{"compound": "trigonal Te", "space_group": "P3221", "system": "+2.4% uniaxial strain along [0001]", "method": "HSEsol", "calculated E_gap [eV]": 0.37, "experimental value": "unstrained Te (hexagonal, P3121): band gap = 0.33 eV"}
{"compound": "Fe3Si", "space_group": "Fm-3m", "method": "GGA-PBEsol", "remark": "doubtful", "mean density of states in a window of roughly ±0.2 eV centred on E_F [states/eV per atom]": 0.828, "spin polarisation near the Fermi level [%]": 3.68}
{"compound": "Si7Ge", "space_group": "No. 215", "method": "GGA-PBEsol", "remark": "doubtful: the gap is so narrow that the bands may be inverted", "electron effective mass [m_e]": 0.28}
{"compound": "HfTaPtZn", "space_group": "P4mm", "method": "r²SCAN", "mean density of states in a window of roughly ±0.2 eV centred on E_F [states/eV per atom]": 0.808, "Fermi-surface average of v_F [10⁵ m/s]": 4.122}
{"compound": "CsO3Cl", "space_group": "Pnma", "method": "LDA", "calculated minimum direct energy gap [eV]": 5.566}
{"compound": "zinc-blende SiC", "system": "+3% uniaxial strain along [110], other dimensions held", "method": "Vashishta (force field)", "elastic strain energy [meV per atom]": 10.96, "uniaxial stress (tension positive) [GPa]": 10.92}
{"compound": "epsilon-Hf3N2", "system": "-1% uniaxial strain along [0001]", "method": "GGA-PBE", "lattice parameter a [angstrom]": 3.227, "c-axis length [angstrom]": 23.10, "density [g/cm^3]": 13.48, "average nearest-neighbour interatomic distance [angstrom]": 2.268, "minimum first-shell coordination distance d_min of N [angstrom]": 2.258, "first-shell N bond distance (max.) [angstrom]": 2.284, "experimental value": "unstrained Hf3N2 (ε, R-3m): a = 3.206, c = 23.26 Å (X-ray powder diffraction)"}
{"compound": "Ag2HgSnSe4", "space_group": "I-42m", "method": "MACE-MPA-0 (machine-learned potential)", "Voigt–Reuss–Hill shear modulus [GPa]": 10.80, "isotropic Young's modulus in the Voigt–Reuss–Hill (VRH) scheme [GPa]": 29.74, "C11 [GPa]": 47.81, "C12 [GPa]": 37.29, "C13 [GPa]": 36.19, "C33 [GPa]": 48.10}
{"compound": "MoTe2", "system": "isolated sheet", "method": "GGA-PBE", "work function φ [eV]": 4.49}
{"compound": "Sn2PbSi", "space_group": "No. 115", "method": "PET-MAD-S 1.6 (machine-learned potential)", "formation energy [eV/atom]": 0.19}
{"compound": "Sr4Nb2O9", "space_group": "P-3m1", "system": "on the lattice of Ba4Nb2O9", "method": "r²SCAN", "electron effective mass [m_e]": 0.84}
{"compound": "AlBNAs", "space_group": "No. 187", "system": "on the lattice of AlBNP", "method": "r2SCAN0", "remark": "doubtful: the k-mesh, or the interpolation on it, may be too coarse", "calculated E_gap [eV]": 1.71}
{"compound": "L12 TaIr3", "space_group": "No. 221", "method": "SevenNet-l3i5 (machine-learned potential)", "V/N [Å^3/atom]": 15.2, "experimental value": "volume = 14.70 Å³/atom (diffraction)"}
{"compound": "PbRuO3", "space_group": "No. 74", "method": "LDA", "total magnetic moment per atom [μB per atom]": 0.17}
{"compound": "Si2C3", "space_group": "No. 160", "system": "at 1.5 GPa", "method": "LDA", "remark": "doubtful: the cell's symmetry or starting geometry may have kept it from a lower structure", "mean density of states in a window of roughly ±0.2 eV centred on E_F [states/eV per atom]": 0.187}
{"compound": "HfZr3S8", "space_group": "No. 121", "method": "GGA-PBEsol", "remark": "doubtful: it includes the strain energy of another functional's geometry", "formation energy [eV/atom]": -1.39}
{"compound": "Cd2ZnS3", "space_group": "No. 119", "system": "+3% biaxial strain in the (001) plane, other dimensions held", "method": "Stillinger-Weber (force field)", "elastic strain energy [meV per atom]": 20.06, "direction-averaged in-plane stress σ_ip (positive for tension) [GPa]": 4.387}
{"compound": "Bi2O2Se", "space_group": "No. 139", "system": "+1.5% uniaxial strain along [001]", "method": "PBE+D3(BJ)", "elastic strain energy [meV per atom]": 1.391, "uniaxial stress (tension positive) [GPa]": 1.575}
{"compound": "cubic perovskite CsPbI3", "system": "at 1 GPa", "method": "PET-OMat-S (machine-learned potential)", "remark": "without LO-TO splitting", "highest phonon wavenumber at q = 0 (without LO–TO splitting) [cm⁻¹]": 84}
{"compound": "coloradoite (HgTe)", "method": "r²SCAN", "V/N [Å^3/atom]": 35.5, "experimental value": "volume = 34.01 Å³/atom (diffraction)"}
{"compound": "CoNiSi2", "space_group": "No. 26", "method": "GGA-PBEsol", "mean density of states in a window of roughly ±0.2 eV centred on E_F [states/eV per atom]": 0.343}
{"compound": "WTiS2Te2", "space_group": "P-6m2", "method": "PBE+D3(BJ)", "formation energy [eV/atom]": -0.67}
{"compound": "Zr3C2", "space_group": "No. 194", "method": "LAK", "remark": "doubtful: it includes the strain energy of another functional's geometry", "formation energy [eV/atom]": -0.79}
{"compound": "NbMoTiVSi4", "space_group": "Pmm2", "method": "GGA-PBEsol", "V/N [Å^3/atom]": 14.4}